DFT results

Task: estimate the PET-OMat-S (machine-learned potential) result for a neutral N-site vacancy (V_N) (site 1 of 4) in In3AlN4 (Pm) (relative to the pure elements, supercell of 32 atoms).
Answer: defect formation energy 2.11 eV

Task: estimate the WC result for a neutral Hf-site vacancy (V_Hf) in Nb2HfO6 (P4_2/mnm) (36-atom supercell).
Answer: total magnetic moment per cell 0.062 Bohr magnetons and largest on-site spin moment 0.012 Bohr magnetons

Task: estimate the PBE+D3(BJ) result for an ultrathin sheet of HfZrSn2S8 (Pm) (2-layer stack).
Answer: calculated VBM–CBM gap 1.23 eV

Task: estimate the HSE06 result for rock-salt AlN.
Answer: calculated Eg (direct) 7.204 eV
In experiments on AlN (F-43m), the smallest direct gap is 5.93 eV (film, spectroscopic ellipsometry).

Q: What does PBEsol give for a (10-11) slab of BaGe3 (P6_3/mmc) (11.5 Å thick layer)?
A: The electronic DOS in a window of about ±0.2 eV centered on the Fermi energy is 0.248 states/eV per atom.

Q: What does LDA give for a (11-20) slab of Ag5In3 (P-3m1) (7.8 Å thick layer) (remark: doubtful: it includes the strain energy of another functional's geometry)?
A: The surface formation energy is 0.88 J/m².

Task: estimate the MACE-MPA-0 (machine-learned potential) result for a (111) slab of antifluorite Na2O (12.8 Å thick layer).
Answer: surface formation energy 0.30 J/m²

Q: What does PET-OMat-S (machine-learned potential) give for a (110) slab of Ti5Te2Se2 (C2/m) (10.0 Å thick layer)?
A: The surface formation energy is 1.09 J/m².

Q: What does CHGNet 0.3.0 (machine-learned potential) give for the (100) surface of Sr2MgWO6 (I4/m) (5.5 Å film)?
A: The surface formation energy is 0.97 J/m².

Task: estimate the PET-MAD-S 1.6 (machine-learned potential) result for In5GaN6 (P31m).
Answer: formation enthalpy -0.20 eV per atom

Q: What does optB86b-vdW give for Pb substituting for Al (next to 6 Al, 1 Cu and 4 Pt) in PtCuAl3 (P-3m1) (1 in 18)?
A: The electronic DOS in a window of about ±0.4 eV centered on the Fermi energy is 0.234 states/eV per atom.

Task: estimate the LDA result for a neutral Al-site vacancy (V_Al) in Ga2AlP2As (P3m1) (relative to the pure elements, supercell of 24 atoms) (remark: doubtful).
Answer: defect formation energy 3.57 eV

Q: What does HSE06 give for an ultrathin sheet of ZrSnS2Se2 (Pm) (2-layer stack)?
A: The calculated Eg (direct) is 0.996 eV.

Q: What does PBEsol give for a neutral Al-on-Cu antisite (site 2 of 2) in Cu2InAlSe4 (I-4) (32-atom cell, from the pure elements)?
A: The defect formation energy is 1.28 eV.

Task: estimate the HSE06@PBE result for a (110) film of InSb (about 9 Å thick).
Answer: IP 4.77 eV

Task: estimate the PBE result for a (111) slab of diamond-cubic Ge (Fd-3m) (H-terminated 10.0 Å slab).
Answer: slab thickness between the outermost non-H nuclei 7.353 Å and smallest separation between two non-hydrogen atoms 2.479 Å

Q: What does r2SCAN give for a (10-10) slab of 2H-GeC (H-terminated 16.9 Å slab)?
A: The electron affinity is 1.58 eV.

Task: estimate the r2SCAN result for a neutral O-site vacancy (V_O) (site 2 of 8) in ZrTi3O8 (Pm) (relative to the pure elements, supercell of 24 atoms).
Answer: defect formation energy 6.32 eV

Q: What does PBEsol give for MgAl3 (Cmmm) (remark: doubtful: the k-mesh, or the interpolation on it, may be too coarse)?
A: The electronic DOS in a window of about ±0.4 eV centered on the Fermi energy is 0.353 states/eV per atom.

Task: estimate the PW91 result for Y3ScO6 (R3) (remark: doubtful: it includes the strain energy of another functional's geometry).
Answer: formation enthalpy -3.64 eV per atom

Q: What does PBE+D3(BJ) give for an ultrathin sheet of delta-GaSe (P6_3mc) (3-layer stack)?
A: The electron affinity is 4.05 eV.
When GaSe (phase not stated) is measured, the electron affinity is 3.35 eV.

Q: What does PBEsol give for a (100) slab of HfCoNiSi2 (I-4m2) (5.5 Å thick layer)?
A: The surface formation energy is 2.64 J/m².

Q: What does PET-OMat-S (machine-learned potential) give for a neutral As-site vacancy (V_As) (site 2 of 4) in Ga2Al3As4Sb (Cm) (relative to the pure elements, supercell of 30 atoms)?
A: The defect formation energy is 3.79 eV.

Task: estimate the WC result for HfZrSi2O8 (I-4m2).
Answer: calculated largest energy gap near the Fermi level 4.623 eV and calculated E_LUMO − E_HOMO 4.623 eV